Calculated properties

With PBE+D3(BJ), we obtain for NbMo2WS8 (Imm2) a ρ of 5.715 g/cm3, a mean nearest-neighbor separation of 2.409 Å, an a-axis lattice constant of 3.189 Å, a lattice parameter b of 23.89 Å, a c of 5.531 Å and a mean distance between the tungsten site and the 6 closest atoms of 2.409 Å.
With PBE, we obtain for spinel MnIn2O4 ((001) biaxial strain, ε = +0.75%) a ρ of 6.060 g/cm3, a mean nearest-neighbor separation of 2.131 Å, a min. In–1NN distance of 2.208 Å, a longest In bond length in the first coordination shell of 2.223 Å and a lattice strain perpendicular to the (001) planes of -0.863 %.
Calculations on K3Sb2Cl9 (P321) with PBEsol yield a ρ of 2.518 g/cm3, a mean nearest-neighbor separation of 2.713 Å, an a-axis lattice constant of 7.507 Å, a c of 9.184 Å and a mean distance between the potassium site and the 12 closest atoms of 3.778 Å.
Calculations on TaNbWSi6 (P2) with PBE yield a ρ of 8.066 g/cm3, a mean nearest-neighbor separation of 2.563 Å, an a-axis lattice constant of 4.741 Å, a lattice parameter b of 6.563 Å, a c of 4.773 Å and a β (conventional cell) of 119.8 degrees.
With r2SCAN, we obtain for CaHgBiF (P4/nmm) a ρ of 8.399 g/cm3, a mean nearest-neighbor separation of 2.730 Å, an a-axis lattice constant of 4.400 Å, a c of 9.574 Å and a mean distance between the mercury site and the 8 closest atoms of 3.059 Å.
Calculations on HgZrTa2O8 (Cm) with PBE yield a ρ of 7.850 g/cm3, a mean nearest-neighbor separation of 1.987 Å, an a-axis lattice constant of 15.93 Å, a lattice parameter b of 3.787 Å, a c of 5.492 Å and a β (conventional cell) of 93.61 degrees.
Measurements on BaSi2 (P-3m1) find a density of 4.26 g/cm³ (high-pressure form, EuGe2 type) and a = 4.047, c = 5.33 Å (experimental value quoted from Evers). With PBE, we obtain for trigonal BaSi2 a ρ of 4.166 g/cm3, a mean nearest-neighbor separation of 2.739 Å, an a-axis lattice constant of 4.079 Å, a c of 5.354 Å and a shortest distance between barium and a neighbouring atom of 3.322 Å.
Experimentally, YN (Fm-3m) has a density of 5.89 g/cm³ (X-ray density). With r2SCAN, we obtain for YN (P63/mmc) a ρ of 4.983 g/cm3, a mean nearest-neighbor separation of 2.320 Å, an a-axis lattice constant of 4.018 Å, a c of 4.905 Å and a mean distance between the yttrium site and the 4 closest atoms of 2.353 Å.
Experiment gives AgInTe2 (I-42d) a density of 6.12 g/cm³ (chalcopyrite, X-ray) and a = 6.42, c = 12.59 Å (chalcopyrite, 298 K). With PBE, we obtain for chalcopyrite AgInTe2 a ρ of 5.662 g/cm3, a mean nearest-neighbor separation of 2.823 Å, an a-axis lattice constant of 6.568 Å, a c of 13.00 Å and a mean distance between the tellurium site and the 4 closest atoms of 2.834 Å.
Calculations on Sr2ScNbO6 (I4/m) with PBEsol yield a ρ of 5.269 g/cm3, a mean nearest-neighbor separation of 2.111 Å, an a-axis lattice constant of 5.633 Å, a c of 8.126 Å and a mean distance between the scandium site and the 6 closest atoms of 2.082 Å.
With rev-vdW-DF2, we obtain for Hg3In2S6 (P3m1) a ρ of 6.091 g/cm3, a mean nearest-neighbor separation of 2.544 Å, an a-axis lattice constant of 4.114 Å, a c of 19.05 Å and a mean distance between the mercury site and the 4 closest atoms of 2.567 Å.
Calculations on Ta2ZrC3 (I4/mmm) with PBEsol yield a ρ of 11.79 g/cm3, a mean nearest-neighbor separation of 2.226 Å, an a-axis lattice constant of 3.193 Å, a c of 13.51 Å and a mean distance between the tantalum site and the 6 closest atoms of 2.249 Å.
With PBEsol, we obtain for L12 Fe3Ga (+3% strain applied along the [001] axis) a ρ of 8.378 g/cm3, a mean nearest-neighbor separation of 2.517 Å, a min. Ga–1NN distance of 2.517 Å, a longest Ga bond length in the first coordination shell of 2.571 Å and an average transverse strain of -1.206 %.
Experimentally, PdCl2 (phase not stated) has a density of 4 g/cm³ (291 K). Calculations on PdCl2 (C2/m) with rev-vdW-DF2 yield a ρ of 4.234 g/cm3, a mean nearest-neighbor separation of 2.322 Å, an a-axis lattice constant of 6.867 Å, a lattice parameter b of 3.386 Å, a c of 6.424 Å and a β (conventional cell) of 111.4 degrees.
Calculations on AuCu3Sb4 (P2/m) with PBEsol yield a ρ of 9.081 g/cm3, a mean nearest-neighbor separation of 2.639 Å, an a-axis lattice constant of 5.181 Å, a lattice parameter b of 4.213 Å, a c of 7.328 Å and a β (conventional cell) of 90.03 degrees.
With PBEsol, we obtain for La8O8STe3 (P4/mmm) a ρ of 6.550 g/cm3, a mean nearest-neighbor separation of 2.582 Å, an a-axis lattice constant of 4.041 Å, a c of 25.68 Å and a mean distance between the lanthanum site and the 4 closest atoms of 2.355 Å.
In experiments on TiSb (P63/mmc), a = 4.07, c = 6.306 Å (NiAs type). Calculations on NiAs-type TiSb with PBE yield a ρ of 6.371 g/cm3, a mean nearest-neighbor separation of 2.809 Å, an a-axis lattice constant of 4.051 Å, a c of 6.222 Å and a mean distance between the titanium site and the 8 closest atoms of 2.884 Å.
In the lab, TiAg (P4/nmm) shows a = 2.903 Å. With PBEsol, we obtain for B11 TiAg (P4/nmm) a ρ of 7.799 g/cm3, a mean nearest-neighbor separation of 2.811 Å, an a-axis lattice constant of 2.862 Å, a c of 8.096 Å and a mean distance between the silver site and the 12 closest atoms of 2.884 Å.
Calculations on CaPb2 (P63/mmc) with r2SCAN yield a ρ of 7.796 g/cm3, a mean nearest-neighbor separation of 3.316 Å, an a-axis lattice constant of 5.474 Å, a c of 7.460 Å and a mean distance between the lead site and the 10 closest atoms of 3.489 Å.
With PBEsol, we obtain for PdCo (P3m1) a ρ of 10.80 g/cm3, a mean nearest-neighbor separation of 2.543 Å, an a-axis lattice constant of 2.644 Å, a c of 33.60 Å and a mean distance between the palladium site and the 12 closest atoms of 2.646 Å.
Calculations on GaC2N (P2221) with PBEsol yield a ρ of 5.449 g/cm3, a mean nearest-neighbor separation of 1.680 Å, an a-axis lattice constant of 3.824 Å, a lattice parameter b of 4.414 Å, a c of 3.891 Å and a mean distance between the gallium site and the 4 closest atoms of 1.932 Å.
With PBE, we obtain for Sc8AlBN10 (R-3m) a ρ of 4.195 g/cm3, a mean nearest-neighbor separation of 2.186 Å, an a-axis lattice constant of 3.129 Å, a c of 75.27 Å and a mean distance between the boron site and the 6 closest atoms of 2.038 Å.
Calculations on RbSn2N3O12 (R-3) with r2SCAN yield a ρ of 4.631 g/cm3, a mean nearest-neighbor separation of 1.534 Å, an a-axis lattice constant of 7.745 Å, a c of 23.06 Å and a mean distance between the nitrogen site and the 4 closest atoms of 1.379 Å.
Experimentally, MgCl2 (hexagonal, R-3m) has a density of 2.325 g/cm³ (observed). With r2SCAN, we obtain for MgCl2 (Pnnm) a ρ of 2.429 g/cm3, a mean nearest-neighbor separation of 2.488 Å, an a-axis lattice constant of 5.806 Å, a lattice parameter b of 6.055 Å, a c of 3.703 Å and a mean distance between the magnesium site and the 6 closest atoms of 2.510 Å.